Simulation summary

* tetragonal KHF2: PBEsol (remark: without LO-TO splitting) highest zone-center phonon frequency 1786 cm⁻¹ [experiment: highest zone-centre phonon = 1450 cm⁻¹ (infrared absorption between 90 and 293 K)]
* fcc Al, -2% axial strain in the [001] direction: PBE density of states within about 0.2 eV of the Fermi level 0.409 states/eV per atom, mean Fermi velocity 14.37 10⁵ m/s, Drude plasma energy (mean over directions) 12.41 eV, Drude plasma energy (in the basal plane) 12.49 eV, Drude plasma energy (along c) 12.26 eV, resistivity times mean free path, ρλ (mean over directions) 5.104 10⁻¹⁶ Ω m² [experiment: unstrained Al (Fm-3m): plasma energy = 14.8 eV, plasma energy = 14.76 eV (Drude fit to measurements, epsilon infinity taken as 1), plasma energy = 15.3 eV (Drude fit to optical data), product of resistivity and mean free path = 7.6 10⁻¹⁶ Ω m² (single crystal, by Fuchs' model, residual resistivity against thickness)]
* rock-salt PbSe, biaxially strained by -0.8% in the (001) plane: LDA (remark: without LO-TO splitting) highest zone-center phonon frequency 54 cm⁻¹ [experiment: unstrained PbSe (NaCl type, Fm-3m): zone-centre TO phonon = 44 cm⁻¹ (77 K)]
* orthorhombic ordered Sc0.5Al0.5YN2 [Cmmm, orthorhombic]: PBEsol hole mass (harmonic mean over directions) 0.304 m_e, shear modulus (Hill average) 120.3 GPa, Young's modulus (Hill average) 294.8 GPa, Poisson's ratio (Hill average) 0.226, longitudinal speed of sound in a polycrystal 8.145 km/s
* cubic ordered In0.25Al0.75As [P-43m, cubic]: PET-OMAD-S (machine-learned potential) shear modulus (Hill average) 31.84 GPa, Young's modulus (Hill average) 81.77 GPa, elastic constant C11 90.79 GPa, elastic constant C12 49.35 GPa, elastic constant C44 42.46 GPa, Poisson's ratio (Hill average) 0.284
* monoclinic ordered Cd0.25Zn0.75Se [Cm, monoclinic]: WC formation energy -0.58 eV per atom
* GaAl2SbAs2 [I-4m2]: PBEsol hole mass (harmonic mean over directions) 0.150 m_e, shear modulus (Hill average) 35.53 GPa, Young's modulus (Hill average) 89.87 GPa, elastic constant C11 118.2 GPa, elastic constant C12 25.24 GPa
* tetragonal GaYN2 [P-4m2, tetragonal]: GW (G0W0 from PBE) calculated smallest direct gap 2.501 eV
* hcp Cd [P63/mmc]: r2SCAN (remark: doubtful: it relaxed to a cell whose proportions differ from the given one's by over 8%) density of states within about 0.2 eV of the Fermi level 0.262 states/eV per atom, mean Fermi velocity 12.73 10⁵ m/s, shear modulus (Hill average) 18.31 GPa, Young's modulus (Hill average) 48.78 GPa, elastic constant C11 107.8 GPa, elastic constant C12 48.59 GPa [experiment: shear modulus = 24.1 GPa, Young's modulus = 55 GPa (hcp, average), C11 = 121.2 GPa (single crystal), C12 = 39.77 GPa (hexagonal, single crystal, 298 K)]
* cubic RuSe2 [Pa-3, cubic], pressure: 1.5 GPa: PET-OMAD-S (machine-learned potential) bulk modulus 153 GPa
* δ-Pd2Al3: LDA volume 15.4 Å³ per atom
* cuprite (Cu2O), biaxially strained by -0.5% in the (001) plane: PBEsol (remark: without LO-TO splitting) highest zone-center phonon frequency 659 cm⁻¹ [experiment: unstrained Cu2O (cuprite, Pn-3m): highest zone-centre phonon = 605 cm⁻¹ (single crystal, infrared reflectance with Kramers-Kronig transformation)]
* zinc-blende CdS [F-43m], -1.5% biaxial strain in the (111) plane: HSE06@PBE calculated band gap 2.01 eV [experiment: unstrained CdS (sphalerite, F-43m): band gap = 2.4 eV]
* 2H-SnS2 [P-3m1], -3% biaxial strain in the (0001) plane, other dimensions held: LDA (VWN) mean electron effective mass 0.33 electron masses
* zinc-blende ZnS [F-43m, cubic], +1.5% axial strain in the [111] direction: HSE06@PBE calculated band gap 3.33 eV [experiment: unstrained ZnS (zincblende, F-43m): band gap = 3.85 eV (19 K, measured value quoted from literature)]
* zinc-blende InP, +1.5% axial strain in the [001] direction: GW (G0W0 from PBE) calculated band gap 1.22 eV [experiment: unstrained InP (cubic (-43m), F-43m): band gap = 1.35 eV]
* tetragonal CaRh2Ge2 [I4/mmm, tetragonal]: PBEsol formation energy -0.83 eV per atom
* AlBNAs [R3m]: PET-OMAD-S (machine-learned potential) elastic constant C44 63.76 GPa, Poisson's ratio (Hill average) 0.250, longitudinal speed of sound in a polycrystal 7.882 km/s, transverse speed of sound in a polycrystal 4.550 km/s, elastic Debye temperature 650.5 K
* SrMg2Sb2 [C2/m]: LDA volume 28.6 Å³ per atom [experiment: SrMg2Sb2 (P-3m1): volume = 29.96 Å³/atom (diffraction)]
* CaBe2P2 [P-3m1]: r2SCAN volume 16.1 Å³ per atom
* cubic CaMg3S4 [Pm-3m, cubic]: PBEsol volume 18.8 Å³ per atom
* blue gold (AuIn2): revTPSS formation energy -0.18 eV per atom [experiment: formation enthalpy = -18 kcal/mol (298.15 K)]
* KLiSe [P4/nmm], +1.5% biaxial strain in the (110) plane: GW (G0W0 from PBEsol) calculated smallest direct gap 4.082 eV
* NaPCO [R3m]: r2SCAN mean electron effective mass 1.42 electron masses
* 3C-SiC [F-43m, cubic], -1% axial strain in the [110] direction: PET-OMat-S (machine-learned potential) volume 10.4 Å³ per atom [experiment: unstrained SiC (F-43m): volume = 10.35 Å³/atom (diffraction)]
* tetragonal Li2CN2 [I4/mmm, tetragonal]: PBEsol volume 11.6 Å³ per atom [experiment: volume = 11.78 Å³/atom (diffraction)]
* tetragonal ordered TiPtGe0.5Si0.5 [P-4m2, tetragonal]: r²SCAN0 calculated band gap 2.56 eV
* tetragonal K2PdBr4 [P4/mmm, tetragonal], +3% axial strain along [001] at fixed cross-section: WC energy relative to the unstrained cell 1.583 meV/atom, uniaxial stress, positive in tension 0.519 GPa
* tetragonal ordered CdTe0.5S0.5 [P-4m2, tetragonal]: PBE energy of mixing from CdTe and CdS in the F-43m structure 37.82 meV/atom
* YCdPb [F-43m]: PET-OMAD-S (machine-learned potential) lowest optical phonon at the zone centre (negative if imaginary) 97.48 cm⁻¹
* anatase TiO2: r2SCAN formation energy -3.37 eV per atom [experiment: formation enthalpy = -223 kcal/mol (anatase)]
* ScAlGaN3 [P3m1]: PET-OMat-S+D3(BJ) (machine-learned potential) bulk modulus 230 GPa